Calculated properties

compound & space group & system & functional & remark & calculated E_gap [eV] & lab value \\
\hline
ZrSnSe2Te2 & P2/m & - & hybrid DFT (HSE06) & - & 0.00 & - \\
Ag2 Hf1 & P4/nmm, no. 129 & pressure: 5 GPa & TM & - & 0.00 & - \\
Ag2 Ga1 S4 Sc1 & I-4, no. 82 & with the lattice vectors of Ag2GaAlS4 & DFT (r2SCAN) & - & 2.16 & - \\
Hf2 Sn1 & I4/mmm, no. 139 & with the lattice vectors of Ti2Sn & hybrid DFT (HSE06) & - & 0.00 & - \\
Cd2BrCl5 & C2 & - & hybrid DFT (HSE06) & - & 4.04 & - \\
Hf2 Pd1 Pt1 & P4/mmm, no. 123 & - & hybrid DFT (HSE06) & - & 0.00 & - \\
In8 Mg1 & I4/mmm, no. 139 & - & hybrid DFT (HSE06) & - & 0.00 & - \\
trirutile magnesium ditantalate & - & +3% (001) biaxial strain & DFT (LDA) & - & 2.71 & MgTa2O6 (P42/mnm): optical gap 4.28 eV (at an unstated temperature, from the absorption edge in transmission, on a single crystal) \\
C1 O3 Rb1 & R-3c, no. 167 & -2.4% (11-20) biaxial strain & hybrid DFT (HSE06) & - & 0.00 & - \\
Cu2 Fe1 O6 Sr3 & C2/m, no. 12 & - & HSE12s & doubtful & 1.19 & - \\
Cu1 Ni1 Ru1 Ta1 & Pmmm, no. 47 & - & HSE12 & - & 0.00 & - \\
Ag2 La1 Pd1 & R3m, no. 160 & with the lattice vectors of LaPdCu2 & hybrid DFT (HSE06) & - & 0.00 & - \\